Computed values

crystal	symmetry	system	theory	remark	result	expt.
Ag3PS4	Pmn2_1, No. 31	(100) plane strained biaxially by -0.5%	evGW0@r²SCAN	-	theoretical band gap 2.3 eV	unstrained Ag3PS4 (Pmn21): band gap = 2.43 eV (powder, diffuse reflectance)
FeNbO4	Cmmm	-	r2SCAN meta-GGA	not the ground state	total magnetic moment per atom 0.8 μ_B/atom	-
Ba8SiGe3O16	Pm	-	HSE06 hybrid DFT	-	mass density 5.659 g/cc; mean NN distance 1.978 Å; a 7.559 Å; b-axis length 5.910 Å; c-axis lattice parameter 10.51 Å; conventional unit-cell parameter β 90.11 degrees	-
InAl5N6	P31m, No. 157	-	DFT (PBEsol)	-	theoretical minimum direct energy gap 3.009 eV	-
ordered Hf1.5Zr0.5Sn	P-4m2, No. 115	(001) plane strained biaxially by -1.5%	HSE12s	-	cell volume per atom 22 Å3/atom	-
ordered Cd0.75Zn0.25S	Amm2, No. 38	-	r2SCAN meta-GGA	-	lowest optical phonon frequency at Γ (imaginary shown as negative) 42.78 cm^-1; mean κ_lat (T = 300 K) 8.712 W/mK; average lattice thermal conductivity of the isotopically pure crystal at 300 K 9.045 W/mK	-
Ga3AsSb2	P3m1, No. 156	-	DFT (PBEsol)	-	θ_D from the mean sound velocity 271.4 K	-
FrCoF6	R-3, No. 148	-	r²SCAN+rVV10	-	E_f -2.1 eV/atom	-
MgZn2Se3	Imm2, No. 44	-	AM05	-	theoretical minimum direct energy gap 1.685 eV	-
CsAcSe2	P63/mmc	-	r2SCAN meta-GGA	without LO-TO splitting	top zone-centre optical mode 168 cm^-1	-
MoPdZn2	P4/mmm, No. 123	constrained to the NbPdZn2 lattice	HSE06 hybrid DFT	-	theoretical band gap 0.0 eV	-
VNIBr3	P-1	on the lattice of VNICl3	HSE06+D3(BJ)	-	theoretical minimum direct energy gap 2.101 eV	-
Pd2AuZn6	P-62m, No. 189	-	HSE06 hybrid DFT	-	theoretical band gap 0.0 eV	-
Ta4Nb3W	P4/mmm	-	PET-OMat-S (machine-learned potential)	-	elastic constant C44 18.37 GPa; Poisson's ratio from the Hill-averaged bulk and shear moduli 0.433; longitudinal sound velocity v_l (polycrystalline) 4.050 km s⁻¹; polycrystalline shear wave velocity 1.393 km s⁻¹; θ_D from the mean sound velocity 180.1 K	-
MgHgSiGeAs4	I-4	-	r2SCAN meta-GGA	-	theoretical band gap 0.7 eV	-
rutile-type ZrO2	-	P = 2 GPa	HSEsol	-	theoretical band gap 5.3 eV	ZrO2 (phase not stated) at ambient pressure: band gap = 5.8 eV (indirect)
CdVO3	Cmcm, No. 63	-	HSE06 hybrid DFT	-	cell volume per atom 16 Å3/atom	CdVO3 (Pnma): volume = 13.39 Å³/atom (diffraction)
LuScCu2O2Te2	P4mm, No. 99	-	r2SCAN meta-GGA	without LO-TO splitting	top zone-centre optical mode 519 cm^-1	-
KCu3O2	P-3m1	-	MACE-MPA-0 (machine-learned potential)	-	bulk modulus K 34 GPa	-
PS2	C2, No. 5	-	optB88-vdW	-	cell volume per atom 23 Å3/atom	-
H4NF	P63mc	at 9 GPa	HSE06 hybrid DFT	-	a 4.417 Å; c-axis lattice parameter 5.415 Å; mass density 1.345 g/cc; mean NN distance 1.116 Å; distance from nitrogen to the closest atom in its first coordination shell 1.028 Å; maximum first-shell N–neighbour separation r_max 1.032 Å	H4NF (hexagonal, P63mc) at ambient pressure: density = 1.009 g/cm³; H4NF (wurtzite (B4), P63mc) at ambient pressure: a = 4.441, c = 7.173 Å
La3YSc2Se3S3	Cm	on the lattice of La3YLu2Se3S3	r2SCAN meta-GGA	-	mean NN distance 2.765 Å; ⟨d⟩ from the Sc site to its 6 NNs 2.748 Å	-
MgAu2Al	P4/mmm	-	r2SCAN meta-GGA	-	a 4.455 Å; c-axis lattice parameter 3.343 Å; mass density 11.14 g/cc; mean NN distance 2.785 Å	-
MgGdCu2	Fm-3m	-	HSE06 hybrid DFT	-	elastic constant C44 22.34 GPa; maximum spin magnetic moment on a single atom 7.277 μ_B; Poisson's ratio from the Hill-averaged bulk and shear moduli 0.335; longitudinal sound velocity v_l (polycrystalline) 3.799 km s⁻¹; polycrystalline shear wave velocity 1.891 km s⁻¹; θ_D from the mean sound velocity 236.1 K	-
Pt2CuAl	I4/mmm, No. 139	-	SCAN	-	electronic density of states near the Fermi level (within about 0.2 eV) 0.237 states/eV per atom; avg. Fermi velocity v_F 10.12 10⁵ m/s	-
Be2CdSe3	Cc	-	r2SCAN meta-GGA	-	E_f -0.8 eV/atom	-
ScGaAlN3	Imm2, No. 44	P = 2.5 GPa	DFT (PBEsol)	-	a 2.989 Å; b-axis length 4.318 Å; c-axis lattice parameter 8.916 Å; mass density 5.301 g/cc; mean NN distance 2.061 Å; distance from nitrogen to the closest atom in its first coordination shell 2.026 Å	-
InGa5As3Sb3	P3m1	+1.6% biaxial strain in the (0001) plane	r²SCAN50	-	theoretical minimum direct energy gap 2.264 eV; E(ε) − E(0) 6.771 meV atom⁻¹; mean in-plane stress (negative in compression) 2.537 GPa	-
Sc2Ag3	I4/mmm, No. 139	-	r2SCAN meta-GGA	-	room-temperature resistivity 22 micro-ohm cm	-
MoPt2-type VPt2	Immm	+2% biaxial strain in the (001) plane, other dimensions held	HSE06 hybrid DFT	without LO-TO splitting	top zone-centre optical mode 210 cm^-1	-
ordered BeZnS0.5Te1.5	Pmm2, No. 25	-	r2SCAN meta-GGA	without LO-TO splitting	top zone-centre optical mode 515 cm^-1	-
β-Y2Si2O7	C2/m	-	DFT (PBEsol)	-	E_f -3.3 eV/atom	-